According to r²SCAN, AcSCl (Pca21) has a net magnetization of 0.0 μB per atom.
At the r²SCAN level, EuRh2Be2 (I4/mmm) shows a net magnetization of 0.0 μB per atom.
At the r²SCAN+rVV10 level, CuMnSe2 (I-42d) shows a net magnetization of 1.0 μB per atom.
According to PBE, NiSiP2 (P-1) has a density of 4.06 g/cc, an energy relative to the most stable decomposition products of 44 meV per atom, a crystal binding energy relative to isolated atoms of 4.37 eV per atom and a N(EF) of 0.23 per eV per atom.
According to r²SCAN, ReGa4 (P4/mmm) has a maximum atomic magnetic moment μ_max of 0.61 μB, a saturation magnetic polarisation Js of 0.00 T, a magnitude of the spin polarisation P at the Fermi energy of 0.0 % and an energetic preference for ferromagnetism over the lowest-lying alternative ordering of -3 meV per magnetic atom.
At the r²SCAN level, RbLuV2O7 (R3) shows a density of 3.98 g/cc, an energy relative to the most stable decomposition products of 23 meV per atom and a crystal binding energy relative to isolated atoms of 6.02 eV per atom.
According to r²SCAN+U, NiIrF6 (R-3) has a ΔV/V0 on Li insertion of 6.1 %, an average lithium insertion voltage of 3.94 V, a mean binding energy of lithium atoms occupying interstitial voids of 3.94 eV per atom, an incorporated Li content x (atoms/f.u.) of 1 and an energy of the Li-filled structure relative to competing phases of 67 meV per atom.
At the r²SCAN level, MgCoNi (Imma) shows a maximum atomic magnetic moment μ_max of 1.86 μB, a saturation magnetic polarisation Js of 0.61 T, a magnitude of the spin polarisation P at the Fermi energy of 39 % and an energetic preference for ferromagnetism over the lowest-lying alternative ordering of 25 meV per magnetic atom.
At the r²SCAN+U level, NaScV3O5 (Pmc2_1) shows a formation energy per atom of -2.5 eV per atom.
At the r²SCAN level, SrPa2O6 (P6_3/mmc) shows a mean atomic volume of 14 Å3/atom.
According to r²SCAN, TlLaOSe (P4/nmm) has a density of 7.38 g/cc, an energy relative to the most stable decomposition products of 36 meV per atom and a crystal binding energy relative to isolated atoms of 5.10 eV per atom.
At the PBE level, Pb4O(SO4)3 (I-4) shows a density of 6.33 g/cc, an energy relative to the most stable decomposition products of 77 meV per atom and a crystal binding energy relative to isolated atoms of 4.42 eV per atom.
According to a learned potential, on a structure that the potential relaxed and DFT didn't, CeMo4O13 (Cmmm) has a MLIP-relaxed volume (no DFT relaxation) of 12.16 Å3/atom, a MLIP formation energy (MLIP-relaxed structure, no DFT relaxation) of -2.240 eV per atom and a MLIP energy above competing phases (MLIP-relaxed structure, no DFT relaxation) of 51 meV per atom.
At the r²SCAN level, AuOs3O9 (P6/mmm) shows a formation energy per atom of -0.9 eV per atom.
According to r²SCAN+U+rVV10, CsTi2Cl7 (I4_1/amd) has a maximum atomic magnetic moment μ_max of 0.79 μB, a saturation magnetic polarisation Js of 0.00 T and an energetic preference for ferromagnetism over the lowest-lying alternative ordering of -7 meV per magnetic atom.
According to PBE, Co2ZrIn (Fm-3m) has a maximum atomic magnetic moment μ_max of 0.67 μB, a saturation magnetic polarisation Js of 0.20 T, a magnitude of the spin polarisation P at the Fermi energy of 80 % and an energetic preference for ferromagnetism over the lowest-lying alternative ordering of 1 meV per magnetic atom.
At the HSE06 level, alpha-CdSO4 (Pmn2_1) shows a formation energy per atom of -1.4 eV per atom. In the lab, CdSO4 (Pmn21) shows a formation enthalpy of -1.5999 eV/atom (298 K).
According to r²SCAN, YRuGe (Pnma) has a net magnetization of 0.0 μB per atom.
According to r²SCAN, Zr2Ir2PbBi (P-4m2) has a shear modulus of 42 GPa and an E-modulus of 114 GPa.
According to r²SCAN+rVV10, KRuO3 (R-3) has a net magnetization of 0.6 μB per atom.
According to r²SCAN, IrOsO4 (Pmmm) has a density of 11.62 g/cc, an energy relative to the most stable decomposition products of 20 meV per atom, a crystal binding energy relative to isolated atoms of 5.45 eV per atom and a N(EF) of 0.39 per eV per atom.
According to r²SCAN, Li2TcCl6 (C2/m) has a maximum atomic magnetic moment μ_max of 2.09 μB, a saturation magnetic polarisation Js of 0.00 T and an energetic preference for ferromagnetism over the lowest-lying alternative ordering of -5 meV per magnetic atom.
At the PBE level, wurtz-stannite Li2CdSnS4 shows a mean atomic volume of 23 Å3/atom. When it is measured, the volume is 22.48 Å³/atom (296 K, diffraction).
At the r²SCAN level, GdAgZnP2 (P3m1) shows a formation energy per atom of -0.8 eV per atom.